First-principles data

## spinel Co2ZnO4
PBE0 results
calculated band gap: 4.80 eV
experiment: Co2ZnO4 (Fd-3m): optical gap = 2.26 eV (film, optical transmission)

## zinc-blende InAs (space group F-43m, cubic)
vdW-DF2 results
calculated band gap: 0.00 eV
experiment: band gap = 0.36 eV